[MACE-MPA-0 (machine-learned potential)] rhombohedral AgLiTaNbO6 in R3, +1% strain applied along the [0001] axis: energy relative to the unstrained cell = 0.546 meV/atom, uniaxial stress, positive in tension = 1.466 GPa
[DFT-PBE] Au3Ag3In2Sn in P3m1: volume = 23.3 Å³ per atom
[DFT-PBEsol] monoclinic HfTi2VO8 in Pm, +2.4% strain applied along the [100] axis: largest spin moment on one atom = 0.734 μB, energy relative to the unstrained cell = 2.717 meV/atom, uniaxial stress, positive in tension = 3.456 GPa
[DFT-r2SCAN] delta-TaN in Fm-3m: bulk modulus = 352 GPa [experimental value: TaN (phase not stated): bulk modulus = 288 GPa]
[HSE06+D3(BJ)-ATM] tetragonal SrAl2HfO6 in P4/mmm: calculated smallest direct gap = 4.318 eV
[CHGNet 0.3.0 (machine-learned potential)] monoclinic Ti4FeS8 in C2/m, at 10 GPa: volume = 15.3 Å³ per atom [experimental value: Ti4FeS8 (C2/m) at ambient pressure: volume = 17.82 Å³/atom (diffraction)]
[DFT-PBE] Ta2W2Se5Te3 in P3m1: calculated band gap = 0.00 eV
[DFT (LDA)] cubic PbFCl in F-43m, at the lattice parameters of BaFCl: mean distance to the nearest neighbour = 2.918 Å, mean distance from the Pb site to its 8 nearest neighbours = 2.918 Å
[MACE-MPA-0 (machine-learned potential)] MnP-type IrSi, at 5 GPa: volume = 14.0 Å³ per atom [experimental value: IrSi (Pnma) at ambient pressure: volume = 13.99 Å³/atom (diffraction)]
[HSE06@PBE] tetragonal BaSe3 in P-421m, under biaxial strain of +2.25% in the (001) plane: calculated smallest direct gap = 1.880 eV [experimental value: unstrained BaSe3 (P-421m): smallest direct gap = 1.7 eV (powder, optical absorption edge)]
[SevenNet-0 (machine-learned potential)] tetragonal Sr2ZrRuO6 in P4/mmm (remark: not the ground state): volume = 13.8 Å³ per atom
[DFT-PBE] rhombohedral ScNaF4 in R-3m: lattice constant a = 3.775 Å, lattice constant c = 18.48 Å, density = 3.145 g/cm³, mean distance to the nearest neighbour = 2.151 Å, shortest distance from F to its first shell of neighbours = 2.005 Å, longest distance from F to its first shell of neighbours = 2.666 Å
[DFT-PBE] tetragonal Hf3SnO8 in P4/mmm, at the lattice parameters of Hf3GeO8: mean distance to the nearest neighbour = 2.185 Å, mean distance from the Sn site to its 8 nearest neighbours = 2.191 Å
[PBE+D3(BJ)] orthorhombic ordered WS1.5Te0.5 in Imm2: mean electron mass = 0.44 electron masses
[Stillinger-Weber (force field)] rhombohedral ordered CdS0.2Se0.8 in R3m, under biaxial strain of +1% in the (001) plane: volume = 27.5 Å³ per atom
[DFT-PBE] LuGa3 in Pm-3m: density of states within about 0.2 eV of the Fermi level = 0.377 states/eV per atom, mean Fermi velocity = 8.120 10⁵ m/s, shear modulus (Hill average) = 36.14 GPa, Young's modulus (Hill average) = 91.97 GPa, elastic constant C11 = 114.8 GPa, elastic constant C12 = 43.72 GPa
[DFT-PBE] Ga3Ti2AlO9 in P-3m1: calculated band gap = 0.34 eV
[PET-OMAD-S (machine-learned potential)] monoclinic C3Si5 in Pm: energy of formation = 0.13 eV per atom
[HSEsol] monoclinic In6Al2N7P in Cm: calculated band gap = 0.00 eV
[DFT (LDA)] h-BN, +1.6% strain applied along the [11-20] axis: lowest optical phonon at the zone centre (negative if imaginary) = 60.02 cm⁻¹
[DFT-r2SCAN] tetragonal SrPbZrTiO6 in P4mm (remark: doubtful): hole mass (harmonic mean over directions) = 1.624 m_e
[PBE+D3(BJ)+SOC] CdI2-type MgI2, +1.12% shear deformation between [1-100] and [11-20]: calculated band gap = 3.10 eV
[rev-vdW-DF2] monoclinic NbWAsP3 in Cm, under biaxial strain of +2.4% in the (001) plane: volume = 16.5 Å³ per atom
[DFT-PBE] MgZn3O4 in Pmm2 (remark: doubtful): hole mass (harmonic mean over directions) = 0.604 m_e
[revPBE] rhombohedral B2NP in R3m: energy of formation = -0.18 eV per atom
[DFT-PBEsol] cubic ZnS, under biaxial strain of -1% in the (001) plane: energy relative to the unstrained cell = 1.168 meV/atom, mean in-plane stress, positive in tension = -0.972 GPa
[PW91] cubic BaTaO3 in Pm-3m, under biaxial strain of -1.5% in the (111) plane (remark: doubtful): density of states within about 0.2 eV of the Fermi level = 0.239 states/eV per atom
[LAK] rhombohedral ordered In0.2Al0.8P0.4As0.6 in R3m: hole mass (harmonic mean over directions) = 0.336 m_e
[DFT-PBEsol] CaCl2-type CaBr2: mean electron mass = 0.79 electron masses
[DFT-PBE] trigonal Ge6O in P-31m, at 5 GPa (remark: doubtful: the k-mesh, or the interpolation on it, may be too coarse): density of states within about 0.2 eV of the Fermi level = 0.469 states/eV per atom
[HSE06@PBE] orthorhombic TlInSeTe in Ima2, under biaxial strain of +1% in the (010) plane: calculated band gap = 0.80 eV
[revPBE] tetragonal ordered PbZr0.5Ti0.5O3 in P4/mmm: energy of formation = -2.36 eV per atom